tungsten disulfide (WS2) [P63/mmc, No. 194], (0001) plane strained biaxially by -2.4%
functional: GW (G₀W₀@LDA)
calculated bandgap energy: 1.4 eV
lab value: unstrained WS2 (2H, P63/mmc): band gap = 1.35 eV

WSeTe [P-6m2, No. 187]
functional: PBE0@PBE
calculated bandgap energy: 1.8 eV

cubic ruthenium tetroxide
functional: r2SCAN+D3(BJ)
length of lattice vector a: 8.341 Å
D_calc: 3.779 g/cm³
⟨d_NN⟩: 1.688 Å
smallest first-neighbour distance of ruthenium: 1.688 Å
maximum first-shell bond length around ruthenium: 1.689 Å
lab value: RuO4 (brown): density = 3.29 g/cm³

SnSiC2 [P-4m2, No. 115], +3% (110) biaxial strain, out-of-plane dimension fixed
functional: HSE06@PBE
calculated direct gap E_g,dir: 2.576 eV

Ga3AlN4 [P-43m, No. 215], -0.5% axial strain in the [111] direction
functional: GGA-PBEsol
strain-induced change in total energy: 0.345 meV atom⁻¹
applied uniaxial stress (σ > 0 for tension): -1.867 GPa

Sr3BPO3 [P63/mmc, No. 194], same cell size and shape as Ba3BPO3
functional: HSE
calculated bandgap energy: 2.5 eV

Al5P2As3 [R3m, No. 160]
functional: r²SCAN
harmonic mean of the directional hole effective masses: 0.316 m_0

Ti3InN4 [Pm-3m, No. 221]
functional: DFT-LDA
calculated bandgap energy: 0.0 eV

ScNi2Se3F [P-6m2, No. 187]
functional: GGA-PBEsol
D_calc: 6.542 g/cm³
⟨d_NN⟩: 2.359 Å
length of lattice vector a: 3.658 Å
c-axis lattice parameter: 9.162 Å
mean distance between the nickel site and the 6 closest atoms: 2.463 Å

Cd6S3SeTe2 [Pmm2, No. 25]
functional: Stillinger-Weber (force field)
cell volume per atom: 28 Å3/atom

lithium monoboride (LiB) [P63/mmc, No. 194], strained +2.25% in shear between [0001] and [1-100]
functional: GGA-PBE
density of states within about 0.2 eV of the Fermi energy: 0.141 states/eV per atom
strain-induced change in total energy: 0.129 meV atom⁻¹
shear stress τ: 0.159 GPa

CrCl3, sheet
functional: DFT-LDA
electron affinity (EA): 5.0 eV

TaWSi4 [Cmmm, No. 65], -1.5% axial strain in the [001] direction
functional: GGA-PBEsol
cell volume per atom: 14 Å3/atom

GaAlN2 [P3m1, No. 156], (0001) plane strained biaxially by -0.8%
functional: GGA-PBE
calculated bandgap energy: 2.7 eV

fcc copper
functional: GFN1-xTB (tight binding)
compression modulus: 72 GPa
lab value: bulk modulus = 140 GPa (293 K, soft)

TiSi2C3 [I-4m2], +2% biaxial strain in the (001) plane
functional: GGA-PBE
length of lattice vector a: 3.228 Å
c-axis lattice parameter: 13.45 Å
D_calc: 3.321 g/cm³
⟨d_NN⟩: 1.942 Å
smallest first-neighbour distance of titanium: 2.038 Å
maximum first-shell bond length around titanium: 2.038 Å